How well do first-principles methods describe Ti4Ir2O (Fd-3m)?

Debye temperature. Calculations give 419 K with r²SCAN. In the lab it is 372 K (eta-carbide type, ceramic, calorimetric, heat capacity).

Bulk modulus. Calculations give 221 GPa with r²SCAN. Measurements give 251.8 GPa.

Band gap. Calculations give 0.00 eV with r²SCAN. In the lab it is 0 eV (metallic, no gap).